Computed values

Formula	Symmetry	Theory	Remark	net magnetization [Bohr magnetons per atom]	expt.
AlTi$_{6}$Ge	P4/mmm	DFT (r2SCAN)	-	0.00	-
OsW$_{6}$V	I4/mmm	DFT (r2SCAN)	-	0.00	-
double perovskite MoMnSr$_{2}$O$_{6}$	P2$_{1}$/c	r2SCAN+U	-	0.00	-
BiBO$_{3}$	R3m	HSE06+D3	-	0.00	-
CrSc$_{2}$Rb$_{3}$O$_{6}$	R$\bar{3}$m	DFT (r2SCAN)	the magnetic order is undecided	0.25	-
BiLiSe$_{2}$	R$\bar{3}$m	HSEsol	-	0.00	-
PdCa$_{2}$Li	Fm$\bar{3}$m	DFT-PBE	-	0.00	-
U$_{2}$Sr$_{2}$O$_{7}$	Pm	r2SCAN+U	-	0.00	-
Fe2VO4	Imma	r2SCAN+U+rVV10	-	0.14	Fe2VO4 (cubic inverse spinel, Fd-3m): saturation moment per atom = 0.1043 μB (powder, 77 K, magnetometry)
AgFe$_{2}$O$_{6}$As	Fdd2	DFT-PBE	-	0.00	-
InBr	Pnma	DFT-PBE	-	0.00	-
β-PbTeO$_{3}$	-	DFT-PBE	-	0.00	-
GdCu3Al2	Cmmm	DFT (r2SCAN)	-	0.00	-
LiRbF$_{2}$	P4/nmm	DFT (r2SCAN)	-	0.00	-
Co$_{2}$Sr$_{3}$O$_{5}$Cl$_{2}$	I4/mmm	r2SCAN+rVV10	-	0.00	-
ilmenite-type MgSnO3	R-3	PBE0	-	0.00	-
FeRbTe$_{2}$	I$\bar{4}$m2	r2SCAN+rVV10	-	0.00	-
AgLiS	P4$_{2}$/ncm	DFT (r2SCAN)	-	0.00	-
Au2NbSe2	Imm2	DFT (r2SCAN)	-	0.00	-
Cr$_{3}$TlO$_{8}$	C2/m	r2SCAN+U	-	0.00	-
Al$_{2}$Ni$_{5}$Lu$_{12}$	Imm2	DFT (r2SCAN)	-	0.06	-
La$_{2}$SbO$_{2}$	Cmce	DFT-PBE	-	0.00	-
CuCl2	C2/c	r2SCAN+D4	-	0.00	-
Ti2AuH2	I4/mmm	DFT (r2SCAN)	-	0.29	-